Calculated properties

When Hf substituting for Mo in Mo in Im-3m (1 in 32) is calculated with GGA-PBE, the cell parameter a is 3.169 Å, the ⟨dNN⟩ (dopant site, 8-fold coordination) is 2.798 Å and the atomic volume change ΔΩ/Ω0 is 0.906 %. When the HfW5N6 (10-10) surface in P-31m (8.6 Å slab) is calculated with GGA-PBE, the avg. NN distance rNN is 2.111 Å, the film thickness measured between the outermost atomic centers is 7.045 Å and the shortest interatomic distance is 2.046 Å. When ZrTiCl8 in P2 is calculated with PBE+D3(BJ), the density ρ is 2.707 g/cc, the avg. NN distance rNN is 2.325 Å, the cell parameter a is 6.052 Å, the cell parameter along the b axis is 7.284 Å, the c-axis length is 6.186 Å and the conventional unit-cell parameter β is 108.0 °. We ran GGA-PBE on the LaNi2Ge2 (100) surface in I4/mmm (8.3 Å slab) and found that its density of states within about 0.2 eV of the Fermi energy is 0.686 states/eV per atom. When Ge9Si25P2 in Cm (widely separated impurity pair) is calculated with AM05 (remark: doubtful: it includes the strain energy of another functional's geometry), the energy of the pair relative to the two isolated defects is -0.040 eV. We ran PBE+D4 on the Cu3Al (100) surface in Pmmn (8.5 Å slab) and found that its density of states within about 0.2 eV of the Fermi energy is 0.399 states/eV per atom. When a neutral vacant hydrogen site in Sr2MgH6 in P-3m1 (27-atom host supercell, chemical potentials taken from the elemental phases) is calculated with PBE+D3(BJ) (remark: doubtful: it includes the strain energy of another functional's geometry), the formation energy E_f is 1.3 eV. When SbAs in R3m is calculated with PET-OMat-S (machine-learned potential), the average volume per atom is 26 Å^3/atom. As measured, SbAs (R-3m) has a volume of 25.35 Å³/atom (diffraction).